Compound & Space group & System & Method & Remark & Result & experiment \\
\hline
MoGe₂C₃ & P3m1, trigonal & - & MS2 & - & theoretical bandgap 0.00 eV & - \\
Hf₂GaBi₃ & P4̄m2, tetragonal & - & HSE06 & - & theoretical bandgap 0.00 eV & - \\
Heusler TiNi2Ga & Fm-3m & - & N12 & - & frequency of the lowest Γ-point optical mode (negative values denote imaginary frequencies) 110.2 1/cm & - \\
SrRh2GeP & I4mm & - & PET-OMAD-S (machine-learned potential) & without LO-TO splitting & highest Γ-point phonon frequency 314 1/cm & - \\
ordered Sn₀.₂₅Ge₀.₂₅Si₀.₅O₂ & C2/m, monoclinic & - & PBEsol & - & mean atomic volume 9.2 Å^3/atom & - \\
Ba2SrBi2 & P-3m1 & - & LDA & - & mean atomic volume 41.8 Å^3/atom & - \\
SnPbCd₂SeTe₃ & Pm, monoclinic & - & PBEsol & - & bulk modulus B 35 GPa & - \\
CuBS2 & I-42d & +1% uniaxial strain along [110] & vdW-DF & - & theoretical bandgap 2.01 eV & CuBS2 (I-42d): optical gap = 3.61 eV (at an unstated temperature, by diffuse reflectance, on a powder) \\
β-NaFeO2-type MgSiN₂ & - & under uniaxial strain of +2.4% in the [100] direction, other dimensions fixed & r²SCAN & - & frequency of the lowest Γ-point optical mode (negative values denote imaginary frequencies) 219.9 1/cm; mean electronic dielectric constant ε_∞ 4.101; long-wavelength index of refraction (isotropic average) 2.025 & - \\
PdCu₂Al₃ & P4/mmm, tetragonal & - & HSE06 & - & DOS within ~0.2 eV of E_F 0.179 states/eV per atom & - \\
Mg₂YZn₃ & P4/mmm, tetragonal & - & optB88-vdW & - & formation energy per atom -0.20 eV/atom & - \\
MoSiGe & P3212 & at 3 GPa & HSE06 & - & frequency of the lowest Γ-point optical mode (negative values denote imaginary frequencies) 160.1 1/cm & - \\